Calculated properties

revTPSS predicts that magnesium carbodiimide (MgCN2) (Pnma, no. 62) (under 1.5 GPa) has a calculated band gap of 4.55 eV.
HSE06+D3(BJ) gives Zr2S3Se (P-3m1) a calculated band gap of 1.00 eV.
RS-DDH predicts that the lead tin fluoride Pb2SnF8 (C2/m, no. 12) has a calculated band gap of 7.35 eV.
HSE gives Li3MoO3F3 (R3, no. 146) (biaxial ε∥ = -1%, (0001) plane) a calculated band gap of 5.61 eV.
LDA gives the Mg-La-Y compound MgLa2Y (P4mm, no. 99) a calculated band gap of 0.00 eV.
r2SCAN+SOC gives RaMgPH (P3m1, no. 156) (at the lattice parameters of RaMgAsH) a calculated band gap of 2.26 eV.
optB88-vdW predicts that Sc3TiIn4 (I4/mmm) has a calculated band gap of 0.00 eV.
AM05 predicts that ordered ScP0.25As0.75 (Cmmm, no. 65) (-3% axial strain in the [010] direction) has a calculated band gap of 0.00 eV.
LDA+SOC gives bismuth selenide chloride (BiSeCl) (Pmmn, no. 59) a calculated band gap of 0.80 eV.
HSE predicts that anatase-type ZrO2 (I41/amd) has a calculated band gap of 5.52 eV. Experimentally, ZrO2 (phase not stated) has a band gap of 5.7 eV (approximate).
HSE gives the molybdenum aluminum tin carbide Mo4AlSnC2 (P-6m2, no. 187) (at the lattice parameters of Nb4AlSnC2) a calculated band gap of 0.00 eV.
r2SCAN0 gives Cu2In4SbPTe4 (C222, no. 21) a calculated band gap of 1.61 eV.
HSE gives GeSiC (P3m1, no. 156) (under uniaxial strain of -3% in the [0001] direction, other dimensions fixed) a calculated band gap of 0.00 eV.
HSE predicts that the lithium tantalum selenide LiTaSe2 (P-6m2, no. 187) has a calculated band gap of 0.95 eV.
GW (G0W0 from HSE06) gives chalcopyrite MgSiAs2 (I-42d) a calculated band gap of 1.96 eV. Experiment gives it a band gap of 1.83 eV.
MS-B86bl predicts that the W-Mo-Ru compound WMoRu (P4/nmm, no. 129) (at the lattice parameters of NbMoRu) has a calculated band gap of 0.00 eV.
r²SCAN predicts that BeCu2GeTe3Se (P1, no. 1) has a calculated band gap of 0.16 eV.
DD-RSH-CAM predicts that Ba2LaSbO6 (C2/m) has a calculated band gap of 7.19 eV.
HSE predicts that WMoRu5Rh (Amm2) has a calculated band gap of 0.00 eV.
GGA-PBEsol predicts that the Hf-Ti-Cu compound HfTiCu (I4mm, no. 107) (+1.5% axial strain in the [100] direction) has a calculated band gap of 0.00 eV.
PBEsol+D3(BJ) predicts that the potassium aluminum silicide KAlSi (P-6m2, no. 187) has a calculated band gap of 0.18 eV.
rev-vdW-DF2 gives the Ti-Ru-Cu compound Ti3Ru4Cu (R-3m, no. 166) a calculated band gap of 0.00 eV.
HSE predicts that K2MgBrClI2 (Immm) has a calculated band gap of 4.49 eV.
r²SCAN predicts that HgCd2Te3 (Pmn21) (on the lattice of PbCd2Te3) has a calculated band gap of 1.13 eV.
HSEsol predicts that the cesium rubidium lithium phosphide Cs3RbLi2P2 (Pm, no. 6) (under uniaxial strain of +3% in the [100] direction, other dimensions fixed) has a calculated band gap of 1.44 eV.
MS0 predicts that strontium hexafluoroplumbate(IV) (SrPbF6) (P312, no. 149) has a calculated band gap of 4.20 eV.
AM05 predicts that the Mn-Al compound MnAl2 (P4/mmm, no. 123) has a calculated band gap of 0.00 eV.
DSH predicts that CaZn2O3 (Immm) has a calculated band gap of 3.94 eV.
HSE predicts that CsH2N (Cm, no. 8) (biaxial ε∥ = +2%, (100) plane) has a calculated band gap of 3.09 eV.
sX-LDA predicts that the cadmium mercury zinc sulfide CdHgZn2S4 (Cm, no. 8) (-1.5% axial strain in the [010] direction) has a calculated band gap of 1.68 eV.
r²SCAN gives ScIn2AlN4 (Cmmm) a calculated band gap of 1.53 eV.
DD-PBE0 gives In2GaAlP4 (Pm) (-2% uniaxial strain along [010]) a calculated band gap of 1.60 eV. In experiments on unstrained Al0.25Ga0.25In0.5P (alloy, F-43m), the band gap is 2.25 eV (disordered alloy, at direct-indirect crossover composition).